P substituting for S (next to 1 Hf) in Ba2HfOS3 in Immm (1 in 15) was studied in HSE06, where its calculated largest gap near E$_F$ equals 1.576 eV, its calculated energy separation between the highest filled and lowest empty states equals 1.576 eV, its total magnetization of the cell equals 1 μ_B and its largest local spin magnetic moment μ$_{spin}$ equals 0.553 μ_B.

Within LDA+U, Li substituting for Ti in tetragonal SrTiO3 in I4/mcm (1 in 8) (remark: doubtful: the moment doesn't fit the electron count, so bands are partly filled on this k-mesh) is found to have a calculated largest gap near E$_F$ of 2.340 eV and a calculated energy separation between the highest filled and lowest empty states of 0.000 eV. As measured, undoped SrTiO3 (perovskite, I4/mcm) has a band gap of 3.26 eV (single crystal, 3 K, optical absorption).

Within r2SCANh, HfS$_3$ in P2$_1$/m, No. 11 is found to have a calculated largest gap near E$_F$ of 2.025 eV and a calculated energy separation between the highest filled and lowest empty states of 2.025 eV. When it is measured, the band gap is 2.45 eV (monoclinic P2_1/m, single crystal, UV-VIS absorption).

Ba7F12Cl2 in P-6 was studied in GW (G0W0@r2SCAN), where its calculated largest gap near E$_F$ equals 9.131 eV and its calculated energy separation between the highest filled and lowest empty states equals 9.131 eV.

anticotunnite Cs$_2$S was studied in DD-RSH-CAM, where its calculated largest gap near E$_F$ equals 4.121 eV and its calculated energy separation between the highest filled and lowest empty states equals 4.121 eV.

Within HSE03, O-site Cl (2-fold site) in hexagonal KLiSO$_4$ (1/24 substitution) is found to have a calculated largest gap near E$_F$ of 2.754 eV, a calculated energy separation between the highest filled and lowest empty states of 2.221 eV, a total magnetization of the cell of 1 μ_B and a largest local spin magnetic moment μ$_{spin}$ of 0.163 μ_B.

Al2AsSb in Pm was studied in HSE06, where its calculated largest gap near E$_F$ equals 1.315 eV and its calculated energy separation between the highest filled and lowest empty states equals 1.315 eV.

Within PBEsol, Zn-site Au (site 3 of 6) in ordered Mg$_{0.25}$Zn$_{0.75}$S$_{0.875}$Se$_{0.125}$ in P3m1, No. 156 (1/18 substitution) is found to have a calculated largest gap near E$_F$ of 1.037 eV and a calculated energy separation between the highest filled and lowest empty states of 0.000 eV.

ordered W$_{0.75}$Mo$_{0.25}$S$_{1.5}$Te$_{0.5}$ in P$\bar{6}$m2, No. 187 was studied in r2SCANh, where its calculated largest gap near E$_F$ equals 0.203 eV and its calculated energy separation between the highest filled and lowest empty states equals 0.203 eV.

Within OFR2, neutral Ge on the Si site (next to 4 Si) in ordered Sn$_{0.125}$Ge$_{0.25}$Si$_{0.625}$ in P$\bar{4}$2m, No. 111 (32-atom simulation cell) is found to have a calculated largest gap near E$_F$ of 0.291 eV and a calculated energy separation between the highest filled and lowest empty states of 0.291 eV.

The neutral Al vacancy (5-fold site) in Y$_4$Al$_4$O$_{11}$ in Pm, No. 6 (38-atom simulation cell) was studied in HSE06, where its calculated largest gap near E$_F$ equals 2.516 eV, its calculated energy separation between the highest filled and lowest empty states equals 1.787 eV, its total magnetization of the cell equals 1 μ_B and its largest local spin magnetic moment μ$_{spin}$ equals 0.036 μ_B.

CdZn$_5$O$_6$ in C2/m, No. 12 was studied in BEEF-vdW, where its calculated largest gap near E$_F$ equals 0.678 eV and its calculated energy separation between the highest filled and lowest empty states equals 0.678 eV.

Within HSE06+D3(BJ), neutral S on the Te site (site 1 of 3) in ordered InTe$_{0.375}$Se$_{0.5}$S$_{0.125}$ in Pm, No. 6 (32-atom simulation cell) is found to have a calculated largest gap near E$_F$ of 1.036 eV and a calculated energy separation between the highest filled and lowest empty states of 1.036 eV.

Na-site Mg (next to 3 F and 3 O) in Na$_2$BSO$_4$F$_3$ in P$\bar{1}$, No. 2 (1/8 substitution) was studied in PBEsol, where its calculated largest gap near E$_F$ equals 5.513 eV and its calculated energy separation between the highest filled and lowest empty states equals 0.000 eV.

NaLa$_2$C$_3$O$_9$F in P$\bar{6}$m2, No. 187 was studied in vdW-DF-cx, where its calculated largest gap near E$_F$ equals 3.573 eV and its calculated energy separation between the highest filled and lowest empty states equals 3.573 eV.

Within vdW-DF3-opt2, Y$_3$ScO$_6$ in R$\bar{3}$, No. 148 is found to have a calculated largest gap near E$_F$ of 4.561 eV and a calculated energy separation between the highest filled and lowest empty states of 4.561 eV.